DFT results

crystal	symmetry	case	functional	remark	result	measured
enargite-type Cu3PS4	-	-	r2SCAN+rVV10	-	CBM effective mass 0.85 m₀	-
cesium silver chloride Cs5Ag2Cl4	P4/mmm, tetragonal	-	vdW-DF3-opt2	-	net spin moment 0.00 μ_B/atom	-
sodium protactinium tantalum oxide NaPa2TaO8	I-42m, tetragonal	-	r2SCAN+rVV10	without LO-TO splitting	highest phonon wavenumber at q = 0 (without LO–TO splitting) 768 cm⁻¹	-
SnCl2	P-3m1	no spin	r2SCAN+rVV10	-	E_f -1.12 eV/atom	SnCl2 (Pnma): formation enthalpy -339.3 kJ/mol (298 K)
SiSe2	I-42d, tetragonal	-	HSE06 hybrid DFT	-	computed minimum vertical gap between the valence and conduction bands 3.33 eV	-
Na2ThP2	P-3m1	-	r2SCAN meta-GGA	-	D_calc 4.59 g/cm³; signed distance to the hull of all other phases (positive above) -38 meV atom⁻¹; E_coh 4.02 eV/atom	-
Hf7Al6 intermetallic	R-3m, rhombohedral	-	r2SCAN meta-GGA	-	net spin moment 0.00 μ_B/atom	-
barium nickel phosphide BaNiP	P63/mmc, hexagonal	-	r2SCAN+rVV10	-	D_calc 5.79 g/cm³; signed distance to the hull of all other phases (positive above) 156 meV atom⁻¹; E_coh 4.43 eV/atom; electronic DOS g(EF) 0.73 per eV per atom	-
BaZrSi3O9	P-6c2, hexagonal	-	r2SCAN+rVV10	-	cell volume per atom 14.2 Å³/atom	-
NbTeI	R3m, rhombohedral	-	r2SCAN+rVV10	-	cell volume per atom 27.9 Å³/atom	-
lithium lutetium arsenide Li3LuAs2	P-3m1, trigonal	temperature: 300	r2SCAN meta-GGA	-	4-phonon to total scattering rate ratio for heat-carrying modes (phonon BTE, r2SCAN, 300 K) 11 %; thermal-conductivity-weighted median phonon mean free path at room temperature from r2SCAN BTE calculations 39.0 nm	-
CrB-type ZrNi	-	-	DFT (PBEsol)	-	D_calc 7.71 g/cm³; electronic DOS g(EF) 0.64 per eV per atom	-
cubic KZnF3	-	-	r2SCAN+rVV10	-	cell volume per atom 13.1 Å³/atom	volume 13.29 Å³/atom (diffraction)
ZrAu2Zn intermetallic	Fm-3m, cubic	wavelength: 633, thickness: 10	DFT (PBE)	-	colour coordinate a* 0.00; CIE 1976 colour parameter b* 4; chroma C* 4; solar absorptance of a flat surface 43 %; visible light transmittance of a 10 nm thick film 27 %; energy width of the hyperbolic regime 0.00 eV	-
Tl5SbO4	P2/m, monoclinic	-	HSE06 with spin-orbit coupling	-	HSE06 band gap including spin–orbit coupling 0.00 eV; HSE06 topological band gap 0.00 eV	-
CaSiAsBr3	P3m1, trigonal	temperature: 300, carriers: holes, doping: 19	strained cells' stresses (r2SCAN+D3)	-	longitudinal modulus CL as entered in AMSET 38 GPa	-
titanium cobalt arsenide TiCoAs	Pnma, orthorhombic	-	r2SCAN meta-GGA	-	cell volume per atom 13.3 Å³/atom	-
potassium zirconium sulfide KZrS2	P63/mmc, hexagonal	-	DFT (PBE)	-	net spin moment 0.16 μ_B/atom	-
SrAlO(BO3)	Pccn	-	DFT (PBEsol)	-	net spin moment 0.00 μ_B/atom	-
ZnPd(CN)4	I-4m2, tetragonal	-	r2SCAN meta-GGA	-	high-frequency relative permittivity 2.77; lowest optical phonon frequency at Γ 67 cm⁻¹; maximum phonon frequency ω_max at Γ (with NAC) 2276 cm⁻¹	-
Sb2Te2S	R-3m, rhombohedral	-	r2SCAN with spin-orbit coupling	-	band gap calculated with r2SCAN including spin-orbit coupling 0.13 eV	-
barium hydride BaH2	P42/mnm, tetragonal	-	r2SCAN+rVV10	-	net spin moment 0.00 μ_B/atom	-
KNa3BaP2	R3m	-	HSE06 hybrid DFT	-	computed band gap Eg 1.46 eV	-
γ-P3N5	Imm2	-	derived from HSE06 and from r2SCAN's bands fitted to HSE06's (with spin-orbit coupling)	-	computed electronic band gap Eg with SOC included 4.14 eV	P3N5 (amorphous): optical gap 5.1 eV (film, approximate value)